Calculated properties

[DFT-r2SCAN] NdCuMnTe3 (Cmcm) (remark: 4f moments left out): magnetic moment = 0.00 μB/atom
[PBEsol+DMFT at 600 K, paramagnetic] K2NiAlO4 (I-4), double counting: following, kelvin: 600: gap of the paramagnet by DMFT = 4.2 eV, paramagnet's largest lasting local moment along one axis by DMFT = 2.70 μB, largest instantaneous local moment along one axis by DMFT = 2.75 μB
[r2SCAN+rVV10] Co3In3P4 (Fm-3m): magnetic moment = 0.00 μB/atom
[DFT-r2SCAN] PbGe2O6 (P321): volume = 10.7 Å³/atom
[DFT-r2SCAN] MnAlSi2 (Cmcm): volume = 15.4 Å³/atom
[r2SCAN+rVV10] TbSn3Bi5 (P3m1): formation energy = -0.13 eV/atom
[r2SCAN+U+rVV10] Bi2NiO5 (P212121): volume = 12.7 Å³/atom
[DFT-HSE06] MnGa(AsO4)2 (C2/c): bulk modulus in HSE06 = 21 GPa, shear modulus = 15.6 GPa, Young's modulus in HSE06 = 38 GPa, polycrystalline Poisson's ratio = 0.205
[DFT-r2SCAN] Ca4SnO5 (Pmm2): magnetic moment = 0.00 μB/atom
[DFT-r2SCAN] BiRhO3 (Fd-3m): computed band gap = 0.00 eV [measured: BiRhO3 (Pnma): band gap 1.3 eV (powder, diffuse reflectance)]
[DFT-r2SCAN] Sr3ZrSe5 (Pmma): magnetic moment = 0.00 μB/atom
[r2SCAN+U] NiTiMoO6 (Pbcn): formation energy = -2.18 eV/atom
[DFT-HSE06] Co2O(PO4) (P4122): computed least direct gap = 1.88 eV
[DFT-PBEsol] Ni2Pd4In (Cmmm): formation energy = -0.23 eV/atom
[DFT-r2SCAN] Mo3Mn2C (I4/mmm): largest atomic moment = 3.44 μB, magnetisation = 0.00 T, size of the spin polarisation at Fermi level = 0.00 %, lead of parallel spins over the best other order = -82 meV per magnetic atom
[r2SCAN+rVV10] HfRuTaO7 (P21/c): volume = 11.6 Å³/atom
[r2SCAN+rVV10] Pd3SnO5 (P2/m): formation energy = -1.00 eV/atom
[the RPA on formation and cohesion (on r2SCAN's orbitals)] Zr4IrSi4 (C2/m): cohesive energy by the RPA = 6.42 eV per atom
[DFT-r2SCAN] Y2Ga11O4 (R-3m): magnetic moment = 0.00 μB/atom
[DFT-r2SCAN] CoSi (P21/c), (12-1) surface, no spin: surface energy = 2.18 J/m2
[r2SCAN+rVV10] GaSnTaO6 (Pna21): density = 7.83 g/cm³, energy above competing phases = 25 meV/atom, cohesive energy = 6.01 eV/atom
[PBEsol+DMFT at 600 K, paramagnetic] LiMn2O4 (Imma), double counting: following, bands: pbesol, kelvin: 600: gap of the paramagnet by DMFT = 1.4 eV, paramagnet's largest lasting local moment along one axis by DMFT = 3.90 μB, largest instantaneous local moment along one axis by DMFT = 3.98 μB [measured: LiMn2O4 (Fd-3m): band gap 1.2 eV]
[r2SCAN+rVV10] CuBi3 (P-1): magnetic moment = 0.00 μB/atom
[PBEsol+DMFT at 600 K with a fixed double counting, paramagnetic] Ca2MnAl3 (C2), double counting: fixed, bands: pbesol, kelvin: 600: paramagnet's gap by DMFT = 0.0 eV, paramagnet's largest lasting local moment along one axis by DMFT = 3.60 μB, largest instantaneous local moment along one axis by DMFT = 3.73 μB